Computed values

Within EAM (force field), WCu in R-3m (-0.75% biaxial strain in the (0001) plane) is found to have a strain energy Es of 1.738 meV atom⁻¹ and an average in-plane stress (tensile positive) of -2.476 GPa.
Within r²SCAN, Sr3BiCoO6 in R-3c is found to have a highest spin moment of any atom of 0.000 μB.
Mn6InSn in No. 187 was studied in PET-OMat-S (machine-learned potential) (remark: not the ground state), where its softest optical mode frequency at q = 0 (negative if unstable) equals 98.91 cm^-1.
Bi2Sb2Se3Te3 in R3m (-3% biaxial strain in the (0001) plane) was studied in PBE+D4, where its strain energy Es equals 14.29 meV atom⁻¹ and its average in-plane stress (tensile positive) equals -2.621 GPa.
Within mBJ, akimotoite (MgSiO3) in No. 148 (-3% biaxial strain parallel to (0001), zero out-of-plane strain) (remark: doubtful) is found to have a reciprocal of the direction-averaged inverse hole effective mass of 3.760 m_0.
Fe2PtPdNi4 in No. 47 was studied in PBE (remark: doubtful: it includes the strain energy of another functional's geometry), where its heat of formation equals -0.09 eV per atom.
ordered Ba0.8Sr0.2O in No. 139 was studied in HSE06, where its calculated bandgap energy equals 3.48 eV.
Within WC, HgInGaS4 in No. 39 is found to have a calculated bandgap energy of 0.72 eV. As measured, HgInGaS4 (hexagonal) has a band gap of 2.41 eV.
ordered W0.25Mo0.75 in No. 65 (-4.5% uniaxial deformation along [010], cell otherwise fixed) was studied in PET-OMAD-S (machine-learned potential) (remark: without LO-TO splitting), where its highest-frequency Γ mode without LO–TO splitting equals 280 cm^-1.
Within r²SCAN, ZrC in R3m is found to have a cell volume per atom of 16.4 A^3/atom. When ZrC (Fm-3m) is measured, the volume is 12.98 Å³/atom (298 K, diffraction).
HfSSe in P-3m1 was studied in LDA, where its softest optical mode frequency at q = 0 (negative if unstable) equals 24.10 cm^-1.
LiCaTl2 in No. 216 was studied in PBE, where its calculated bandgap energy equals 0.00 eV.